{"compound": "CaRuGeH", "space_group": "P4/nmm", "method": "DFT-r2SCAN", "formation energy from the elements [eV per atom]": -0.52}
{"compound": "sodium ferrite (NaFeO2)", "space_group": "I-42d", "measured": "NaFeO2 (orthorhombic, Pna21): formation enthalpy -698.3 kJ/mol (298 K)", "method": "r²SCAN+U", "formation energy from the elements [eV per atom]": -1.78}
{"compound": "LaYCrN4", "space_group": "P2_1", "method": "r²SCAN+rVV10", "formation energy from the elements [eV per atom]": -1.38}
{"compound": "LiNiF3", "space_group": "R-3", "method": "r²SCAN+U", "formation energy from the elements [eV per atom]": -2.64}
{"compound": "CsTaS3", "space_group": "P63/mmc", "method": "r²SCAN+rVV10", "formation energy from the elements [eV per atom]": -1.34}
{"compound": "Y2NiMn5O12", "space_group": "Immm", "method": "DFT-r2SCAN", "formation energy from the elements [eV per atom]": -2.40}
{"compound": "Gd4Sb3", "space_group": "I-43d", "measured": "formation enthalpy -811.8 kJ/mol (powder, 300 K, calorimetry)", "method": "DFT-r2SCAN", "formation energy from the elements [eV per atom]": -1.23}
{"compound": "Cs2CdTcCl6", "space_group": "Fm-3m", "method": "DFT-r2SCAN", "formation energy from the elements [eV per atom]": -1.55}